ScTaO4 [#15] by HSE (remark: doubtful: it includes the strain energy of another functional's geometry) -> energy of formation -3.28 eV per atom
MoGaB4 [Immm] by PET-OMat-S (machine-learned potential) -> energy of formation 0.06 eV per atom
LiCo6P4 [#187] by r²SCAN -> energy of formation -0.57 eV per atom
Pd2AgSn2 [#164] by r2SCAN+SOC -> energy of formation -0.36 eV per atom
Na2YBiTeSe3 [#6] by PET-MAD-S 1.6 (machine-learned potential) -> energy of formation -1.34 eV per atom
Ba2BiSbO2Te3 [#8] by r2SCAN+D3(BJ) (remark: doubtful: it includes the strain energy of another functional's geometry) -> energy of formation -1.56 eV per atom
ZrNbSe4 [#10] by rVV10 -> energy of formation -1.02 eV per atom
CaZnHf2O6 [#44] by LDA (remark: doubtful: it includes the strain energy of another functional's geometry) -> energy of formation -3.34 eV per atom
Hf2TaN2 [#166] by PET-MAD-S 1.6 (machine-learned potential) -> energy of formation -1.24 eV per atom
ordered AlP0.4As0.2Sb0.4 [#160] by optB86b-vdW (remark: doubtful: it includes the strain energy of another functional's geometry) -> energy of formation -0.35 eV per atom
Ba2AuSi [#160] by r2SCAN+SOC -> energy of formation -0.60 eV per atom
CuCdInS3 [#8] by HSE -> energy of formation -0.67 eV per atom
KB2AsO6 [#148] by GGA-PBEsol -> energy of formation -2.00 eV per atom
Sc4Au3 [R-3m] by GGA-PBEsol -> energy of formation -0.65 eV per atom
Al3P2Bi [P-4m2] by HSE -> energy of formation -0.41 eV per atom
SrIn2O4 [#5] by LDA (remark: doubtful: it includes the strain energy of another functional's geometry) -> energy of formation -2.14 eV per atom
ErMnIr4 [#216] by PET-OMat-S (machine-learned potential) (remark: not the ground state) -> energy of formation -0.35 eV per atom
MgCu4In [F-43m] by GGA-PBEsol -> energy of formation -0.12 eV per atom
ordered Cs2Se0.5Te0.5 [#123] by GGA-PBEsol -> energy of formation -1.06 eV per atom
ZrNbAl4 [#216] by GGA-PBEsol -> energy of formation -0.41 eV per atom
CaZrO3 [#167] by GGA-PBEsol -> energy of formation -3.39 eV per atom [experiment: CaZrO3 (Pnma): formation enthalpy -1776 kJ/mol (powder, 298.15 K, hydrofluoric acid solution calorimetry)]
BeZnCd4S6 [#8] by HSE -> energy of formation -0.87 eV per atom
SnAu2Sb [#6] by GGA-PBEsol -> energy of formation -0.12 eV per atom
ZrRhPdAg [#47] by LDA (remark: doubtful: it includes the strain energy of another functional's geometry) -> energy of formation -0.60 eV per atom
ordered Ga0.8Al0.2As0.4Sb0.6 [#8] by r2SCAN+rVV10 -> energy of formation -0.29 eV per atom
TiWSi [P4/nmm] by PET-OMat-S (machine-learned potential) -> energy of formation -0.41 eV per atom
Hf4CuGa [I422] by GGA-PBEsol -> energy of formation -0.26 eV per atom
Ba2OsO6 [#164] by MACE-MPA-0 (machine-learned potential) -> energy of formation -2.06 eV per atom
CdHg3ZnSe5 [R3m] by SCAN+rVV10 -> energy of formation -0.37 eV per atom
ordered AgGa1.5Al1.5 [#155] by HSE -> energy of formation 0.09 eV per atom
YAt3 [#63] by HSE06+D3(BJ) -> energy of formation -1.66 eV per atom
ZrW2MoSi8 [#47] by r2SCAN+D3(BJ) -> energy of formation -0.39 eV per atom